Within rVV10, Sn3SSe2Te3 [P3m1] is found to have a crystal density of 5.978 g cm⁻³, an average nearest-neighbor distance ⟨d$_{NN}$⟩ of 2.901 angstrom, a lattice constant a of 4.151 angstrom and a mean distance between the tin site and the 6 closest atoms of 2.934 angstrom.
Within r2SCAN meta-GGA, Ag$_{8}$In$_{3}$Sn [No. 44] is found to have a crystal density of 9.582 g cm⁻³, an average nearest-neighbor distance ⟨d$_{NN}$⟩ of 2.932 angstrom, a lattice constant a of 9.033 angstrom, a unit cell dimension b of 9.708 angstrom, a lattice parameter c of 5.241 angstrom and an average distance from In to its 12 nearest neighbors of 3.019 angstrom.
Within r2SCAN meta-GGA, ScCdNi4 [F-43m] (-1% uniaxial strain along [001]) is found to have a crystal density of 8.269 g cm⁻³, an average nearest-neighbor distance ⟨d$_{NN}$⟩ of 2.528 angstrom, a minimum first-shell distance around Ni of 2.391 angstrom, a distance from nickel to the furthest atom in its first coordination sphere of 2.426 angstrom and an average strain perpendicular to the loading direction of 0.331 %.
ordered Cd$_{0.5}$Hg$_{0.5}$S$_{0.25}$Se$_{0.5}$Te$_{0.25}$ [No. 38] was studied in DFT (PBEsol), where its crystal density equals 6.755 g cm⁻³, its average nearest-neighbor distance ⟨d$_{NN}$⟩ equals 2.612 angstrom, its lattice constant a equals 4.348 angstrom, its unit cell dimension b equals 8.719 angstrom, its lattice parameter c equals 12.24 angstrom and its mean distance between the mercury site and the 4 closest atoms equals 2.675 angstrom.
Within r2SCAN meta-GGA, Ca2Ga4SO7 [R3m] is found to have a crystal density of 4.806 g cm⁻³, an average nearest-neighbor distance ⟨d$_{NN}$⟩ of 2.047 angstrom, a lattice constant a of 6.289 angstrom, a lattice parameter c of 15.22 angstrom and a mean first-shell distance at the Ga site of 2.049 angstrom.
Within r2SCAN meta-GGA, CsLiCdSe$_{2}$ [No. 119] is found to have a crystal density of 4.726 g cm⁻³, an average nearest-neighbor distance ⟨d$_{NN}$⟩ of 2.900 angstrom, a lattice constant a of 4.407 angstrom, a lattice parameter c of 14.84 angstrom and a mean distance between the selenium site and the 4 closest atoms of 2.672 angstrom.
Cs$_{2}$MgI$_{3}$Cl [No. 71] was studied in r2SCAN meta-GGA, where its crystal density equals 3.995 g cm⁻³, its average nearest-neighbor distance ⟨d$_{NN}$⟩ equals 3.082 angstrom, its lattice constant a equals 5.116 angstrom, its unit cell dimension b equals 5.941 angstrom, its lattice parameter c equals 19.32 angstrom and its mean distance between the magnesium site and the 2 closest atoms equals 2.558 angstrom.
Within r2SCAN meta-GGA, NbMo5 [Cmmm] is found to have a crystal density of 9.922 g cm⁻³, an average nearest-neighbor distance ⟨d$_{NN}$⟩ of 2.737 angstrom, a lattice constant a of 4.484 angstrom, a unit cell dimension b of 9.518 angstrom, a lattice parameter c of 4.491 angstrom and a mean distance between the niobium site and the 8 closest atoms of 2.757 angstrom.
LaPd$_{4}$Au [No. 65] was studied in r2SCAN meta-GGA, where its crystal density equals 11.14 g cm⁻³, its average nearest-neighbor distance ⟨d$_{NN}$⟩ equals 2.762 angstrom, its lattice constant a equals 5.359 angstrom, its unit cell dimension b equals 9.378 angstrom, its lattice parameter c equals 4.519 angstrom and its mean distance between the gold site and the 8 closest atoms equals 2.742 angstrom.
Rb$_{2}$KInI$_{4}$ [No. 10] was studied in HSE06 hybrid DFT, where its crystal density equals 3.591 g cm⁻³, its average nearest-neighbor distance ⟨d$_{NN}$⟩ equals 3.605 angstrom, its lattice constant a equals 8.905 angstrom, its unit cell dimension b equals 5.143 angstrom, its lattice parameter c equals 8.913 angstrom and its ∠(a, c) of the conventional cell equals 109.4 deg.
Within DFT (PBEsol), MgCd$_{2}$Se$_{3}$ [No. 36] is found to have a crystal density of 4.901 g cm⁻³, an average nearest-neighbor distance ⟨d$_{NN}$⟩ of 2.590 angstrom, a lattice constant a of 12.80 angstrom, a unit cell dimension b of 7.392 angstrom, a lattice parameter c of 6.960 angstrom and an average distance from Cd to its 4 nearest neighbors of 2.634 angstrom.
Within r2SCAN meta-GGA, Ta$_{5}$NbTe$_{6}$ [No. 189] is found to have a crystal density of 11.38 g cm⁻³, an average nearest-neighbor distance ⟨d$_{NN}$⟩ of 2.804 angstrom, a lattice constant a of 6.351 angstrom, a lattice parameter c of 7.367 angstrom, an average distance from Nb to its 6 nearest neighbors of 2.811 angstrom and an average distance from Ta to its 6 nearest neighbors of 2.805 angstrom.
Zn$_{2}$SO [No. 115] was studied in r2SCAN meta-GGA, where its crystal density equals 4.859 g cm⁻³, its average nearest-neighbor distance ⟨d$_{NN}$⟩ equals 2.094 angstrom, its average distance from S to its 4 nearest neighbors equals 2.284 angstrom and its average distance from O to its 4 nearest neighbors equals 2.031 angstrom.
LiYPtSi [No. 216] was studied in r2SCAN meta-GGA, where its crystal density equals 7.958 g cm⁻³, its average nearest-neighbor distance ⟨d$_{NN}$⟩ equals 2.786 angstrom, its lattice constant a equals 6.433 angstrom and its mean distance between the silicon site and the 8 closest atoms equals 2.786 angstrom.
Measurements on CdBiO2Cl (P21/m) find a = 7.588, b = 4.14, c = 6.059 Å (293 K, powder X-ray diffraction, on the paper's own axes). Within r2SCAN meta-GGA, CdBiO$_{2}$Cl [No. 11] is found to have a crystal density of 6.791 g cm⁻³, an average nearest-neighbor distance ⟨d$_{NN}$⟩ of 2.247 angstrom, a lattice constant a of 6.123 angstrom, a unit cell dimension b of 4.153 angstrom, a lattice parameter c of 7.612 angstrom and a ∠(a, c) of the conventional cell of 100.8 deg.
Within r2SCAN meta-GGA, BaCdCu2O4 [Cmmm] is found to have a crystal density of 5.740 g cm⁻³, an average nearest-neighbor distance ⟨d$_{NN}$⟩ of 2.066 angstrom, a lattice constant a of 5.770 angstrom, a unit cell dimension b of 11.49 angstrom, a lattice parameter c of 3.846 angstrom and an average distance from Cu to its 4 nearest neighbors of 1.943 angstrom.
Within r2SCAN meta-GGA, ordered CdS$_{0.25}$Se$_{0.5}$Te$_{0.25}$ [No. 123] is found to have a crystal density of 6.710 g cm⁻³, an average nearest-neighbor distance ⟨d$_{NN}$⟩ of 2.744 angstrom, a lattice constant a of 4.072 angstrom, a lattice parameter c of 11.45 angstrom and a mean distance between the cadmium site and the 6 closest atoms of 2.875 angstrom.
GaSb4As5 [Cm] was studied in r2SCAN meta-GGA, where its crystal density equals 4.404 g cm⁻³, its average nearest-neighbor distance ⟨d$_{NN}$⟩ equals 2.523 angstrom, its lattice constant a equals 15.30 angstrom, its unit cell dimension b equals 3.886 angstrom, its lattice parameter c equals 13.68 angstrom and its ∠(a, c) of the conventional cell equals 120.3 deg.
As measured, LiZnSb (P63mc) has a density of 5.222 g/cm³ (GaGeLi type) and a = 4.431, c = 7.157 Å (GaGeLi type, diffractometer). Within r2SCAN meta-GGA, hexagonal LiZnSb [P63mc] is found to have a crystal density of 5.320 g cm⁻³, an average nearest-neighbor distance ⟨d$_{NN}$⟩ of 2.730 angstrom, a lattice constant a of 4.418 angstrom, a lattice parameter c of 7.167 angstrom and a mean distance between the zinc site and the 7 closest atoms of 2.751 angstrom.
HfSi$_{2}$C$_{3}$ [No. 25] was studied in HSE06 hybrid DFT, where its crystal density equals 6.228 g cm⁻³, its average nearest-neighbor distance ⟨d$_{NN}$⟩ equals 1.940 angstrom, its lattice constant a equals 3.211 angstrom, its unit cell dimension b equals 9.750 angstrom, its lattice parameter c equals 4.611 angstrom and its mean distance between the hafnium site and the 4 closest atoms equals 2.120 angstrom.
Within r2SCAN meta-GGA, PdPtZn$_{10}$ [No. 12] is found to have a crystal density of 9.498 g cm⁻³, an average nearest-neighbor distance ⟨d$_{NN}$⟩ of 2.674 angstrom, a lattice constant a of 7.717 angstrom, a unit cell dimension b of 7.408 angstrom, a lattice parameter c of 6.151 angstrom and a ∠(a, c) of the conventional cell of 108.2 deg.
Within r2SCAN meta-GGA, RbBiTe2 [R-3m] is found to have a crystal density of 5.819 g cm⁻³, an average nearest-neighbor distance ⟨d$_{NN}$⟩ of 3.301 angstrom, a lattice constant a of 4.597 angstrom, a lattice parameter c of 25.71 angstrom and a mean distance between the rubidium site and the 6 closest atoms of 3.673 angstrom.
Within r2SCAN meta-GGA, NbNiGe [No. 189] is found to have a crystal density of 8.741 g cm⁻³, an average nearest-neighbor distance ⟨d$_{NN}$⟩ of 2.486 angstrom, a lattice constant a of 6.287 angstrom, a lattice parameter c of 3.733 angstrom and a shortest Ni nearest-neighbor distance of 2.410 angstrom.
Within r2SCAN meta-GGA, In5N4As [Imm2] is found to have a crystal density of 6.656 g cm⁻³, an average nearest-neighbor distance ⟨d$_{NN}$⟩ of 2.213 angstrom, a lattice constant a of 3.648 angstrom, a unit cell dimension b of 18.58 angstrom, a lattice parameter c of 5.189 angstrom and a mean first-shell distance at the In site of 2.189 angstrom.
Within HSE06 hybrid DFT, Rb4HClBr2 [P2/m] is found to have a crystal density of 2.960 g cm⁻³, an average nearest-neighbor distance ⟨d$_{NN}$⟩ of 3.289 angstrom, a lattice constant a of 8.199 angstrom, a unit cell dimension b of 4.737 angstrom, a lattice parameter c of 8.236 angstrom and a ∠(a, c) of the conventional cell of 109.3 deg.
TaMoRuPt [No. 47] was studied in r2SCAN meta-GGA, where its crystal density equals 15.52 g cm⁻³, its average nearest-neighbor distance ⟨d$_{NN}$⟩ equals 2.775 angstrom, its lattice constant a equals 3.905 angstrom, its unit cell dimension b equals 3.943 angstrom, its lattice parameter c equals 3.981 angstrom and its mean distance between the tantalum site and the 12 closest atoms equals 2.788 angstrom.
Experiment gives unstrained Sn (grey, diamond, Fd-3m) a density of 5.75 g/cm³ (298 K). diamond cubic Sn (under biaxial strain of +1% in the (110) plane) was studied in r2SCAN meta-GGA, where its crystal density equals 5.493 g cm⁻³, its average nearest-neighbor distance ⟨d$_{NN}$⟩ equals 2.851 angstrom, its minimum first-shell distance around Sn equals 2.851 angstrom, its distance from tin to the furthest atom in its first coordination sphere equals 2.862 angstrom and its lattice strain perpendicular to the (110) planes equals -0.605 %.
Within r2SCAN meta-GGA, Sn$_{3}$Mg$_{3}$Se$_{5}$Te [No. 156] is found to have a crystal density of 4.031 g cm⁻³, an average nearest-neighbor distance ⟨d$_{NN}$⟩ of 2.699 angstrom, a lattice constant a of 4.311 angstrom, a lattice parameter c of 24.36 angstrom and a mean distance between the tin site and the 4 closest atoms of 2.958 angstrom.
Sc$_{2}$HfO$_{5}$ [No. 63] was studied in r2SCAN meta-GGA, where its crystal density equals 5.396 g cm⁻³, its average nearest-neighbor distance ⟨d$_{NN}$⟩ equals 2.038 angstrom, its lattice constant a equals 3.928 angstrom, its unit cell dimension b equals 10.41 angstrom, its lattice parameter c equals 10.49 angstrom and its mean distance between the scandium site and the 6 closest atoms equals 2.126 angstrom.
Within r2SCAN meta-GGA, ordered Sr$_{0.5}$Ca$_{1.5}$Ag$_{3}$Al [No. 160] is found to have a crystal density of 5.708 g cm⁻³, an average nearest-neighbor distance ⟨d$_{NN}$⟩ of 2.946 angstrom, a lattice constant a of 5.822 angstrom, a lattice parameter c of 27.03 angstrom and a mean distance between the aluminum site and the 6 closest atoms of 2.810 angstrom.
Within r2SCAN meta-GGA, InGaAlN$_{3}$ [No. 156] is found to have a crystal density of 5.659 g cm⁻³, an average nearest-neighbor distance ⟨d$_{NN}$⟩ of 1.948 angstrom, a lattice constant a of 3.259 angstrom, a lattice parameter c of 8.089 angstrom and a mean distance between the nitrogen site and the 4 closest atoms of 2.008 angstrom.
In experiments on LiTaO3 (R3c), the density is 7.3 g/cm³ and a = 5.143 Å (298 K). ferroelectric LiTaO$_{3}$ [No. 161] was studied in DFT (PBEsol), where its crystal density equals 7.442 g cm⁻³, its average nearest-neighbor distance ⟨d$_{NN}$⟩ equals 1.945 angstrom, its lattice constant a equals 5.144 angstrom, its lattice parameter c equals 13.78 angstrom and its average distance from Ta to its 6 nearest neighbors equals 1.990 angstrom.